Crystal, Symmetry, System, experimental value, Theory, Remark, Result
Zr2N2S, P-3m1, -, "Zr2N2S (P63/mmc): optical gap = 2.9 eV (film, nanostructure, 99 nm, ellipsometry)", HSE, -, computed band gap 1.41 eV
Hf6MoAl, I4/mmm, "(100) slab, t_film = 11.3 Å", -, r²SCAN+rVV10+SOC, doubtful: it includes the strain energy of another functional's geometry, surface energy 2.11 J/m²
Mg2Ge, P4/nmm, -, -, GGA-PBEsol, -, density of states within about 0.4 eV of the Fermi level 0.285 states/eV per atom
Ba2PdGe, R3m, "(11-20) slab, t_film = 9.0 Å", -, r²SCAN, -, mean distance to the nearest neighbour 2.873 Å; distance between the film's outermost nuclei 6.853 Å; shortest distance between two atoms 2.514 Å